ordered LaPd2As1.5P0.5 (P-4m2, tetragonal), Ag on the Pd site (site 1 of 3), 1 in 16; HSE06; substitution energy E_sub: 1.17 eV
Ga7AlP4As4 (R3m), neutral As vacancy (site 1 of 4), 48-atom cell; r2SCAN (remark: doubtful); cell spin magnetic moment: 1 Bohr magnetons; largest single-site spin moment (m_max): 0.120 Bohr magnetons
Sc3S4 (P-1, triclinic), Br on the S site (5-fold site), 1 in 16; HSE06; substitution energy E_sub: 1.66 eV
Ca2MnWN4 (Pmn21), neutral Ca-on-Mn antisite, 32-atom cell, from the pure elements; HSE06; defect formation enthalpy ΔH_f: -1.41 eV
(100) Ni3In surface (I4/mmm, tetragonal), 7.5 Å film; PBEsol; vacuum work function: 4.69 eV
(110) HfTiMoCu surface (P4mm, tetragonal), 4.6 Å film; r2SCAN; mean density of states in a window of roughly ±0.2 eV centred on E_F: 0.978 states/eV per atom
CoC4N6 (P42/mnm); LDA+U; largest single-site spin moment (m_max): 2.536 Bohr magnetons; vs experiment: CoC4N6 (Pnnm): ordered moment = 2.67 μB (for Co, neutron powder diffraction)
Pt6Ni2Al (C2/m); r2SCAN; net magnetic moment μ: 0.28 μB per atom
ordered SrZnGe0.5Sn0.5 (P-6m2, hexagonal), Al on the Ge site, 1 in 4; r2SCAN; substitution energy E_sub: 1.05 eV
ZrCo2Ni4, film with its surfaces parallel to the (101) planes, about 11 Å thick (on the ordered crystal's own axes), with Pt for the outermost Ni; PBEsol; calculated E_g: 0.00 eV
PdAuIn2, (110) film, about 12 Å thick, with Sb for the outermost In; HISS; calculated E_g: 0.00 eV
Ge2Te3, 2D form; MS-PBEl; mean density of states in a window of roughly ±0.4 eV centred on E_F: 0.450 states/eV per atom
VMo5 (Cmmm), (100) surface, 8.8 Å film; LDA (remark: doubtful); mean density of states in a window of roughly ±0.2 eV centred on E_F: 0.823 states/eV per atom
YTl2InBr6 (R3, rhombohedral), Cd on the Tl site (site 2 of 2), 1 in 6; HSE06; calculated max. energy gap near E_F: 1.543 eV; calculated E_LUMO − E_HOMO: 1.034 eV; cell spin magnetic moment: 1 Bohr magnetons; largest single-site spin moment (m_max): 0.364 Bohr magnetons
bridgmanite (MgSiO3) (Pnma, orthorhombic), Ga on the Mg site, 1 in 8; r2SCAN; a: 4.950 Å; b lattice parameter: 6.930 Å; lattice parameter c: 4.801 Å; average nearest-neighbor distance at the 8-coordinate dopant site: 2.317 Å; ΔV_atom/V_atom: 1.343 %
LaYRuCu (F-43m), (110) surface, 4.9 Å film; r2SCAN; mean density of states in a window of roughly ±0.2 eV centred on E_F: 0.673 states/eV per atom
Ti4Ru5Al (P4/mmm, tetragonal); PBEsol; mean density of states in a window of roughly ±0.2 eV centred on E_F: 0.278 states/eV per atom
cubic SrTiO3; GW (G0W0@HSE06); calculated max. energy gap near E_F: 3.234 eV; calculated E_LUMO − E_HOMO: 3.234 eV; vs experiment: band gap = 3.2 eV (powder, photoelectrochemical photocurrent spectrum)
Nb7Ru6B8 (P6/m, hexagonal), Ga on the B site (6-fold site), 1 in 16; MACE-MPA-0 (machine-learned potential); substitution energy E_sub: 1.54 eV
Mg2PdBi (P4/mmm, tetragonal), Zn on the Mg site, 1 in 16; vdW-DF-cx; mean density of states in a window of roughly ±0.4 eV centred on E_F: 0.346 states/eV per atom
(100) Au2Al surface (Pnma, orthorhombic), 13.6 Å film; HSE06; vacuum work function: 4.60 eV
La4Ni3Sb8 (P-4m2, tetragonal); HSE06; mean density of states in a window of roughly ±0.4 eV centred on E_F: 0.448 states/eV per atom
(100) MgAg2GeTe4 surface (I-42m, tetragonal), 6.3 Å film; HSE06; CBM depth below vacuum: 3.75 eV
ordered W0.25Mo0.75STe (P-6m2, hexagonal), Se on the S site (next to 3 Mo), 1 in 16; LDA (remark: doubtful: it includes the strain energy of another functional's geometry); substitution energy E_sub: 0.57 eV